DFT results

When As on the N site (AsN) in Sr₃NBi (#221) (1 of 7 replaced) is calculated with r²SCAN+rVV10, the substitutional energy is 0.49 eV.

We ran r²SCAN on 2H-SiC and found that its K_0 is 228 GPa. Measurements on SiC (β (cubic), F-43m) find a bulk modulus of 224 GPa.

We ran vdW-DF2 on a Hg₄CdSSe₄(100) slab (#119) (thickness t = 8.6 Å) and found that its theoretical lowest direct bandgap is 0.542 eV.

When InAg₂Sr₂ (#15) is calculated with LDA, the density of states within about 0.2 eV of the Fermi energy is 0.584 states/eV per atom.

We ran HSEsol on a (0001)-cut slab of Co₃Nb (around 14 angstroms thick, outermost cobalt swapped out for copper) and found that its theoretical band gap E_g is 0.00 eV.

We ran HSE06 on PbK₂O₃ (#36) and found that its lattice parameter a is 10.68 Å, its length of lattice vector b is 7.023 Å and its length of lattice vector c is 5.984 Å. In the lab, it shows a = 10.64, b = 7.09, c = 5.98 Å (on the paper's own axes).

When Ga₂NiFe₄ (#12) is calculated with PBEsol, the density of states within about 0.4 eV of the Fermi energy is 0.564 states/eV per atom, the degree of spin polarisation around E_F is 3.09 % and the largest atomic spin magnetic moment is 2.173 Bohr magnetons.

We ran MS0 on Rh on the Co site (RhCo) in inverse Heusler CoFe₂Si (1 of 8 replaced) and found that its density of states within about 0.4 eV of the Fermi energy is 0.340 states/eV per atom, its degree of spin polarisation around E_F is 74.24 %, its net spin magnetic moment per cell is 40 Bohr magnetons and its largest atomic spin magnetic moment is 2.716 Bohr magnetons.

When Ta₂HfTe₆ (#12) is calculated with optPBE-vdW, the density of states within about 0.2 eV of the Fermi energy is 0.603 states/eV per atom.

We ran HSE06 on a (10-10) film of Cu5Al (about 8 Å thick ({11-20} on the underlying hexagonal axes)) and found that its theoretical band gap E_g is 0.00 eV.

When AuCs₂As (#63) is calculated with PBEsol, the formation energy per atom is -0.48 eV atom⁻¹.

When Cd on the Pb site (CdPb) in PbO₂ (#62) (x_Cd = 6.25%) is calculated with r²SCAN, the density of states within about 0.4 eV of the Fermi energy is 0.684 states/eV per atom.

When FeNbTa₄ (#12) is calculated with HSE12s (remark: doubtful), the atomic volume is 17.5 A^3/atom.

When CuAuNiCoN (#47) is calculated with SevenNet-0 (machine-learned potential), the alloy formation enthalpy from the P4/mmm parent compounds Ni₂AuCuN and Co₂AuCuN is -3.652 meV per atom.

When the (11-20) surface of Al4PAs3 (P3m1) (4.0 Å film) is calculated with r²SCAN+rVV10, the theoretical lowest direct bandgap is 2.560 eV.

We ran HSE06+BSE on ordered Zr₀.₅Ti₀.₅O₂ (#31) and found that its binding energy E_b of the lowest-energy direct exciton is 0.820 eV, its photon energy of the first optically allowed exciton resonance is 3.510 eV and its index of refraction at 589 nm (excitons included) is 2.264. Experimentally, Zr0.5Ti0.5O2 (Pbcn) has a refractive index of 2.2 (film, at 500 nm).

When CoPdTi₄ (#10) is calculated with PBEsol (remark: doubtful: it relaxed to a cell whose proportions differ from the given one's by over 8%), the density of states within about 0.4 eV of the Fermi energy is 0.832 states/eV per atom.

When MgPtSi (Pnma) is calculated with r²SCAN, the lattice parameter a is 6.529 Å, the length of lattice vector b is 4.082 Å and the length of lattice vector c is 7.204 Å. Experiment gives it a = 6.532, b = 4.101, c = 7.175 Å (orthorhombic TiNiSi-type, 300 K, Pnma setting, powder XRD, on the paper's own axes).

When Ti₂Se (#12) is calculated with HSE06, the density of states within about 0.4 eV of the Fermi energy is 0.527 states/eV per atom.

When InMg₆Ba₂ (#12) is calculated with HSE06 (remark: doubtful: it includes the strain energy of another functional's geometry), the formation energy per atom is -0.13 eV atom⁻¹.

When a Pd₄RuTi₃(110) slab (#123) (thickness t = 6.7 Å) is calculated with r²SCAN, the theoretical band gap E_g is 0.00 eV.

When rock-salt TiN (#225) is calculated with r²SCAN, the atomic volume is 9.5 A^3/atom. Experiment gives it a volume of 9.51 Å³/atom (diffraction).

When Zr₃HfP₃O (#71) is calculated with r²SCAN, the average nearest-neighbor distance around Hf (CN = 6) is 2.559 Å.

When a neutral missing Ta atom (VTa) in Zn₂RhTa (#99) (32-atom host supercell) is calculated with HISS, the density of states within about 0.4 eV of the Fermi energy is 0.325 states/eV per atom.

We ran HSE06 on Mn on the Ni site (MnNi) in Ni₂ZrHfGe₄ (#99) (1 of 8 replaced) and found that its density of states within about 0.4 eV of the Fermi energy is 0.404 states/eV per atom.

We ran r²SCAN on Mg on the Sn site (MgSn) (next to 2 Ge and 2 Si) in ordered Sn₀.₁₂₅Ge₀.₃₁₂₅Si₀.₅₆₂₅ (#1) (1 of 4 replaced) and found that its lattice parameter a is 3.952 Å, its length of lattice vector b is 8.996 Å, its length of lattice vector c is 10.53 Å, its mean dopant–neighbour distance over the 4 closest atoms is 2.559 Å and its relative change in volume per atom is -0.463 %.

We ran PBEsol on the (10-10) surface of Nb2PdAl3 (P63/mmc) (9.0 Å film) and found that its surface energy per unit area is 2.20 J/m2.

When VIn₂ZnO₆ (#1) is calculated with r²SCAN+D3(BJ)-ATM, the largest atomic spin magnetic moment is 0.804 Bohr magnetons.

When TiNbCN (P-6m2) is calculated with vdW-DF-C09, the density of states within about 0.4 eV of the Fermi energy is 0.483 states/eV per atom.

We ran vdW-DF3-opt2 on a (010)-cut slab of CrV (thickness ≈ 10 Å, indexed as {110} in the underlying cubic cell) and found that its density of states within about 0.2 eV of the Fermi energy is 0.971 states/eV per atom.

We ran HSE06 on the (010) surface of AuSn3Sb (P21/c) (8.9 Å film) and found that its density of states within about 0.2 eV of the Fermi energy is 0.336 states/eV per atom.

We ran r²SCAN on an AlGa₂In₂N₅(100) slab (#5) (thickness t = 7.4 Å) and found that its IP is 4.29 eV.